Computed values

1. Au<sub>5</sub>Ba [P6/mmm]: r2SCAN crystal density 13.96 g/cm3, energy above the convex hull of competing phases -53 meV atom⁻¹, energy of cohesion 3.68 eV per atom, total DOS at the Fermi energy 0.48 per eV per atom
2. FeHg<sub>2</sub>O<sub>6</sub>W [P-1]: r²SCAN+U volume per atom 16.7 Å^3/atom
3. LiSe<sub>4</sub>SiY [P2<sub>1</sub>]: r2SCAN crystal density 4.17 g/cm3, energy above the convex hull of competing phases 14 meV atom⁻¹, energy of cohesion 4.26 eV per atom
4. NaBTeO5 [C2/c]: r2SCAN E<sub>f</sub> -1.69 eV per atom
5. cubic barium fluoride: HSE06 E<sub>f</sub> -4.04 eV per atom [experimental value: formation enthalpy = -1207.1 kJ/mol (298 K)]
6. SmRu [Pm-3m]: PBE bulk elastic modulus 107 GPa
7. Nd2O3 [Cmc21]: r2SCAN (remark: 4f moments left out) net spin moment 0.00 μ_B/atom
8. O<sub>6</sub>ThV<sub>2</sub> [C2/m], double counting: following, kelvin: 600: PBEsol+DMFT at 600 K, paramagnetic paramagnetic bandgap E<sub>g</sub> calculated with DMFT 0.0 eV, DMFT mass enhancement 6.1, Sommerfeld coefficient γ per formula unit from DMFT 67.6 mJ/(mol K²), largest screened local moment along one axis from paramagnetic DMFT 1.0 μ_B, largest equal-time local moment ⟨m_z²⟩^(1/2) from dynamical mean-field theory (DMFT) 1.54 μ_B
9. Al<sub>6</sub>La<sub>2</sub>Pd<sub>9</sub>Zn<sub>2</sub> [R-3m]: PBE volume per atom 17.2 Å^3/atom
10. LuPbPd [P6<sub>3</sub>mc]: r2SCAN crystal density 11.46 g/cm3, energy above the convex hull of competing phases 25 meV atom⁻¹, energy of cohesion 4.46 eV per atom, total DOS at the Fermi energy 0.75 per eV per atom
11. Lu2Pt6B [P4/mmm]: r2SCAN net spin moment 0.00 μ_B/atom
12. As<sub>2</sub>MoP<sub>2</sub> [C2/c]: r2SCAN crystal density 5.68 g/cm3, energy above the convex hull of competing phases 128 meV atom⁻¹, energy of cohesion 3.84 eV per atom, total DOS at the Fermi energy 0.05 per eV per atom
13. BaZrN2 [P4/nmm]: r2SCAN calculated minimum direct energy gap 1.47 eV [experimental value: smallest direct gap = 1.99 eV (298 K, diffuse reflectance)]
14. CuNiZn<sub>2</sub> [Fm-3m]: r2SCAN volume per atom 12.0 Å^3/atom
15. AgBa<sub>2</sub>NbO<sub>6</sub> [I4/m]: r²SCAN+rVV10 E<sub>f</sub> -2.46 eV per atom
16. CrNaO<sub>5</sub>S [C2/c]: r2SCAN maximum local moment m<sub>max</sub> 2.16 μ_B, magnetic polarization J 0.00 T, energy of the lowest non-ferromagnetic order relative to the ferromagnetic state -82 meV per magnetic atom
17. alpha-vanadium pentoxide [Pmmn]: r²SCAN+D3 calculated energy gap 2.11 eV [experimental value: optical gap = 2.2 eV (orthorhombic, single crystal, optical absorption edge)]
18. TbRhZn [Pnma]: PBE crystal density 9.46 g/cm3, energy above the convex hull of competing phases -106 meV atom⁻¹, total DOS at the Fermi energy 0.47 per eV per atom
19. CoInSiSr<sub>6</sub> [Immm]: r2SCAN maximum local moment m<sub>max</sub> 1.83 μ_B, magnetic polarization J 0.10 T, absolute value of the spin polarization at E<sub>F</sub> 52 %, energy of the lowest non-ferromagnetic order relative to the ferromagnetic state 116 meV per magnetic atom
20. BMnSi [Cmcm]: r2SCAN crystal density 5.37 g/cm3, energy above the convex hull of competing phases 154 meV atom⁻¹, energy of cohesion 4.85 eV per atom, total DOS at the Fermi energy 0.26 per eV per atom
21. Fe<sub>3</sub>O<sub>6</sub>Ti [Cm]: r²SCAN+U E<sub>f</sub> -2.09 eV per atom
22. CaMg<sub>3</sub>Te<sub>4</sub> [I-42m]: HSEsol net spin moment 0.00 μ_B/atom
23. tetragonal germanium phosphide: r2SCAN E<sub>f</sub> 0.08 eV per atom [experimental value: GeP (C2/m): formation enthalpy = -21 kJ/mol (298.15 K)]
24. rocksalt lanthanum phosphide: r2SCAN bulk elastic modulus 76 GPa [experimental value: bulk modulus = 67 GPa]